DFT results

| formula | symmetry | system | functional | remark | result | experiment |
|---|---|---|---|---|---|---|
| Ga7AlSe8 | P3m1 | - | DD-RSH-CAM | - | calculated band-gap energy 2.1 eV | - |
| rhombohedral carbon ditelluride | R-3c | at 1 GPa | HSE06+D3 | - | unit cell dimension a 12.79 angstrom; c lattice constant 16.51 angstrom; crystallographic density Dx 4.550 g/cc; average distance from each atom to its closest neighbor 1.895 angstrom; avg. 1NN shell distance (Te site) 1.895 angstrom | - |
| tetragonal intermetallic Cr2Ru3Sn | P4/mmm | constrained to the Cr2Ru3Al lattice | optB88-vdW+SOC | - | magnetic moment per atom 0.4 μB per atom | - |
| monoclinic AlAsSe | P2_1/m | - | MS2 | - | directionally averaged hole effective mass (harmonic mean) 0.845 m0 | - |
| TiRu | Imma | - | GGA-PBEsol | - | electronic density of states near the Fermi level (within about 0.2 eV) 0.761 states/eV per atom; mean Fermi speed 4.069 10⁵ m/s | - |
| tetragonal intermetallic LaFe4Al8 | I4/mmm | - | GGA-PBEsol | - | unit cell dimension a 8.752 angstrom; c lattice constant 4.992 angstrom; crystallographic density Dx 5.021 g/cc; average distance from each atom to its closest neighbor 2.592 angstrom; minimum distance from La to its nearest neighbors 3.003 angstrom; longest La–neighbour distance in the first coordination sphere 3.336 angstrom | a = 8.82 Å (ThMn12 type, X-ray diffraction) |
| monoclinic Cd2HgS2Te | Cm | - | PET-MAD-S 1.6 (machine-learned potential) | - | mean atomic volume 29 Å³ per atom | - |
| monoclinic gallium orthoniobate | C2/m | under uniaxial strain of -0.75% in the [100] direction | HSE | - | mean atomic volume 12 Å³ per atom | unstrained GaNbO4 (C2): volume 12.59 Å³/atom (diffraction) |
| TaNbW2Si4C8 | Cm | - | PET-OMAD-S (machine-learned potential) | - | mean atomic volume 12 Å³ per atom | - |
| tetragonal rubidium lithium cobalt selenide (RbLiCoSe2) | I-4m2 | - | GGA-PBEsol | not the ground state | mean atomic volume 22 Å³ per atom | - |
| tetragonal bismuth lead tantalum oxide (BiPb2TaO6) | I4/m | - | GGA-PBEsol | - | formation enthalpy -1.7 eV per atom | - |
| Hf2Ir2Co2InPb | P-4m2 | - | OFR2 | - | electronic density of states near the Fermi level (within about 0.2 eV) 0.316 states/eV per atom; spin polarisation in the vicinity of the Fermi level 51.15 %; maximum site-projected spin moment 1.490 μB | - |
| tetragonal francium cesium platinum hydride (FrCsPtH2) | P4/nmm | - | PET-MAD-S 1.6+D3(BJ) (machine-learned potential) | - | mean atomic volume 26 Å³ per atom | - |
| monoclinic Cs2CuSnTeSe3 | Cm | - | GGA-PBEsol | - | electronic density of states near the Fermi level (within about 0.2 eV) 0.616 states/eV per atom; spin polarisation in the vicinity of the Fermi level -23.01 %; maximum site-projected spin moment 0.201 μB | - |
| rhombohedral intermetallic ZrIrNiSn | R3m | +2.4% strain along [11-20], no Poisson relaxation | vdW-DF-cx | - | electronic density of states near the Fermi level (within about 0.2 eV) 0.743 states/eV per atom; mean Fermi speed 3.103 10⁵ m/s | - |
| Hg5ZnSe5Te | P3 | - | GGA-PBEsol | - | formation enthalpy -0.2 eV per atom | - |
| YB6 | Pm-3m | +3% uniaxial strain along [111] | r²SCAN | - | unit cell dimension a 4.099 angstrom; crystallographic density Dx 3.712 g/cc; average distance from each atom to its closest neighbor 1.823 angstrom; minimum distance from B to its nearest neighbors 1.632 angstrom; longest B–neighbour distance in the first coordination sphere 1.747 angstrom; ⟨ε⊥⟩ -1.200 % | unstrained YB6 (CaB6 type, Pm-3m): density 3.67 g/cm³; unstrained YB6 (cubic, Pm-3m): a = 4.1 Å |
| monoclinic Ge6Se5Te | C2/m | under uniaxial strain of +1% in the [010] direction | mBJ | - | calculated min. direct gap 0.280 eV | - |
| cubic intermetallic Li2MgSn | F-43m | - | MS0 | - | electronic density of states near the Fermi level (within about 0.2 eV) 0.083 states/eV per atom | - |
| tetragonal hafnium zirconium tantalum oxide (HfZrTaO6) | I4mm | - | MVS | - | electronic density of states near the Fermi level (within about 0.4 eV) 0.420 states/eV per atom | - |
| HfNbS2Te2 | P3m1 | - | HSE | - | electronic density of states near the Fermi level (within about 0.2 eV) 0.477 states/eV per atom | - |
| rhombohedral yttrium orthoborate | R-3c | - | TASK | - | directionally averaged hole effective mass (harmonic mean) 1.774 m0; median optical transition energy 12.75 eV | - |
| orthorhombic intermetallic Cr3Fe | Cmcm | ε_biax = -1.6% in the (001) plane | PBEsol+DMFT | - | maximum PM-phase persistent d-shell moment 1.122 μB; maximum equal-time d-shell moment 2.021 μB; quasiparticle mass enhancement 1/Z 2.109 | - |
| hexagonal neon | P6_3/mmc | at 1.5 GPa | HSE06+D3 | - | bulk modulus K 13 GPa | Ne (solid, Fm-3m) at ambient pressure: bulk modulus 1.08 GPa |